Measurements on Zn2SiO4 (R-3) find a = 13.96, c = 9.35 Å (S1_3 type). r2SCAN+D4 predicts that willemite (Zn2SiO4) has an a of 13.903 Å and a unit-cell edge length c of 9.271 Å.
PBE predicts that monoclinic MnPS3 in C2/m has a formation enthalpy of -0.41 eV atom⁻¹.
BLYP predicts that geikielite (MgTiO3) in R-3 has a highest Γ-point phonon frequency including LO-TO splitting of 767 cm-1.
In experiments on BiOCl (P4/nmm), the volume is 18.59 Å³/atom (diffraction). PBEsol predicts that tetragonal BiOCl in P4/nmm has a cell volume per atom of 18.5 Å3/atom.
BLYP gives MnGa4 in Im-3m a cell volume per atom of 18.7 Å3/atom.
Experimentally, WC (P-6m2) has a volume of 10.38 Å³/atom (diffraction). r2SCAN gives hexagonal WC in P-6m2 a cell volume per atom of 10.4 Å3/atom.
Experimentally, MnMoO4 (C2/m) has a refractive index of 2.11 (mean index, strongly birefringent). HSE06 gives wolframite-type MnMoO4 in P2/c (r2SCAN-optimized structure) (remark: on the structure from r²SCAN, of the electrons alone, at long wavelengths) a refractive index (RI) of 2.48 and an optical anisotropy Δn of 0.274.
LDA gives hexagonal SrIn2As2 in P6_3/mmc a K_0 of 54 GPa.
In experiments on Zr2Co (I4/mcm), the volume is 18.62 Å³/atom (diffraction). r2SCAN+rVV10 predicts that tetragonal Zr2Co in I4/mcm has a cell volume per atom of 18.4 Å3/atom.
r2SCAN+D4 predicts that chalcopyrite CuFeS2 (remark: the highest polar mode's) has a frequency of the q = 0 transverse optical mode of 368 cm-1.
As measured, Y2Ti2O7 (Fd-3m) has a C44 of 97.18 GPa (single crystal, resonant ultrasound spectroscopy). B3LYP gives pyrochlore Y2Ti2O7 a single-crystal elastic constant C33 of 357 GPa, a single-crystal elastic constant C44 of 100 GPa and a single-crystal elastic constant C66 of 100 GPa.
In experiments on KNbO3 (orthorhombic perovskite, Amm2), the formation enthalpy is -1336 kJ/mol (powder, 298 K, oxide melt solution calorimetry with thermochemical cycle). PBE+D3 predicts that KNbO3 in Pm-3m has a formation enthalpy of -2.57 eV atom⁻¹.